According to GLLB-SC, 2H-CuScO2 in P6_3/mmc (+1.6% biaxial strain in the (0001) plane) has a computed band-gap energy of 4.41 eV. When unstrained CuScO2 (phase not stated) is measured, the band gap is 3.5 eV.

According to PBE0, GaP in P63mc (on the lattice of GaAs) has a computed band-gap energy of 2.08 eV. As measured, GaP (wurtzite, P63mc) has a band gap of 2.13 eV (nanostructure, 4 K).

At the HSE06@PBE level, thortveitite-type indium germanate shows a computed band-gap energy of 3.76 eV. Experiment gives it a band gap of 4.43 eV.

At the PBE+D3 level, GaAlN2 (gallium aluminum nitride) in P3m1 (P3m1 order with 50% unlike pairs) shows a computed band-gap energy of 2.69 eV.